Simulation summary

We ran DFT-PBE on ScIn2GaO6 [R3, No. 146] (uniaxially strained by +2% along [1-100], zero transverse strain) and found that its computed energy band gap is 2.29 eV.
We ran WC on Tl3Mg [P63/mmc] (-3% uniaxial strain along [11-20]) (remark: doubtful) and found that its near-Fermi-level density of states (DOS, window half-width ≈ 0.2 eV) is 0.464 states/eV per atom.
When Co3Au [Pm-3m, No. 221] (+3% axial strain in the [111] direction) is calculated with DFT-PBEsol, the near-Fermi-level density of states (DOS, window half-width ≈ 0.2 eV) is 1.075 states/eV per atom, the mean carrier speed at the Fermi energy is 3.221 10⁵ m/s, the spin polarisation near the Fermi level is -74.58 %, the maximum spin magnetic moment on a single atom is 1.802 μ_B, the E(ε) − E(0) is 11.30 meV per atom and the applied uniaxial stress (σ > 0 for tension) is 9.703 GPa.
When InBN2 [Amm2, No. 38] is calculated with DFT (LDA) (remark: doubtful: it includes the strain energy of another functional's geometry), the heat of formation is -0.22 eV per atom.
When Pb3CdTe4 [I4/mmm, No. 139] is calculated with DFT-r2SCAN, the volume is 33.2 A^3/atom.
We ran r2SCAN+D3(BJ) on GaSbCl3I3 [P3] and found that its electron effective mass is 0.76 mₑ.
When SrAu5 [P6/mmm, No. 191] (-1.5% axial strain in the [0001] direction) is calculated with DFT (LDA), the volume is 20.4 A^3/atom. Measurements on unstrained SrAu5 (P6/mmm) find a volume of 21.10 Å³/atom (diffraction).
We ran EAM (force field) on L12 TiPd3 and found that its volume is 15.7 A^3/atom. When TiPd3 (Pm-3m) is measured, the volume is 13.94 Å³/atom (diffraction).
When β-silicon nitride [P63/m, No. 176] (+1.6% biaxial strain in (11-20), no Poisson relaxation) is calculated with DFT-PBEsol, the static relative permittivity is 8.4. Experimentally, unstrained Si3N4 (P63/m) has a static permittivity of 7.9 (ceramic, hot-pressed, at 10 GHz).
When LuRe6Sn6 [P6/mmm, No. 191] (-2.4% (0001) biaxial strain) is calculated with DFT-PBEsol, the ε_⊥ (normal to the (0001) plane) is 1.907 %.
When V2TaNbSe8 [C2/m, No. 12] is calculated with revPBE (remark: doubtful: it includes the strain energy of another functional's geometry), the heat of formation is -0.48 eV per atom.
When NiTi2 [Fm-3m, No. 225] is calculated with DFT-r2SCAN (remark: doubtful), the mean carrier speed at the Fermi energy is 2.078 10⁵ m/s.
When Al2PAs [Pm, No. 6] is calculated with GFN1-xTB (tight binding), the G_H is 33.23 GPa, the aggregate Young's modulus Y (VRH) is 85.88 GPa, the Poisson's ratio (Voigt–Reuss–Hill average) is 0.292, the empirical-model Hv is 5.018 GPa, the speed of sound (longitudinal, polycrystalline) is 6.050 km s⁻¹ and the v_t (polycrystal) is 3.278 km s⁻¹.
When lithium scandate (LiScO2) [R-3m, No. 166] is calculated with DFT-PBEsol (remark: doubtful), the harmonic mean of the directional hole effective masses is 1.524 mₑ.
When Zr3ScN [Pm-3m, No. 221] (P = 1.5 GPa) is calculated with SCAN, the near-Fermi-level density of states (DOS, window half-width ≈ 0.2 eV) is 0.840 states/eV per atom.
When beta-diniobium nitride (+2.4% biaxial strain in (0001), no Poisson relaxation) is calculated with DFT-PBEsol, the near-Fermi-level density of states (DOS, window half-width ≈ 0.2 eV) is 0.418 states/eV per atom, the E(ε) − E(0) is 28.16 meV per atom and the ⟨σ_∥⟩ (tension positive) is 13.28 GPa.
When BaNi2GeSi [I4mm, No. 107] is calculated with LAK, the near-Fermi-level density of states (DOS, window half-width ≈ 0.2 eV) is 0.526 states/eV per atom.
When Cs2ScTlCl6 [Fm-3m, No. 225] (-0.8% (001) biaxial strain) is calculated with DFT-PBEsol, the electron effective mass is 1.61 mₑ.
When Mn6FeNi7 [P4/mmm, No. 123] (-4.5% (001) biaxial strain) is calculated with DFT-PBE, the net magnetization is 2.13 μB/atom.
We ran PBE0 on Sr2InVO6 [Fm-3m] and found that its computed E_g (direct) is 3.920 eV.
When ScBN2 [R3m, No. 160] is calculated with DFT-PBEsol, the ρ_calc is 3.561 g/cm3, the average nearest-neighbor distance ⟨d_NN⟩ is 1.698 Å, the a is 2.969 Å, the lattice parameter c is 15.36 Å and the mean distance d_avg of the 4 nearest atoms from the Sc site is 2.009 Å.
When actinium nitride (AcN) [P63mc, No. 186] (+0.75% (0001) biaxial strain) is calculated with DFT-r2SCAN (remark: without LO-TO splitting), the highest phonon wavenumber at q = 0 (without LO–TO splitting) is 379 1/cm.
We ran DFT-PBEsol on wurtzite indium arsenide [P63mc, No. 186] (remark: doubtful) and found that its single-crystal elastic constant C44 is 20.61 GPa, its Poisson's ratio (Voigt–Reuss–Hill average) is 0.310, its empirical-model Hv is 3.628 GPa, its speed of sound (longitudinal, polycrystalline) is 3.955 km s⁻¹, its v_t (polycrystal) is 2.074 km s⁻¹ and its θ_D from the mean sound velocity is 226.9 K. In experiments on InAs (F-43m), the Poisson's ratio is 0.28 (polycrystal), the Knoop hardness is 380 kgf/mm², or 3.73 GPa (25 g load, orientation-dependent), the longitudinal speed of sound is 4.28 km/s and the transverse speed of sound is 2.35 km/s. In experiments on InAs (zincblende, F-43m), the Debye temperature is 251 K (calorimetric, low-temperature limit).
When CdCuO2 [P3m1, No. 156] is calculated with DFT-r2SCAN, the near-Fermi-level density of states (DOS, window half-width ≈ 0.2 eV) is 0.833 states/eV per atom and the mean carrier speed at the Fermi energy is 1.709 10⁵ m/s.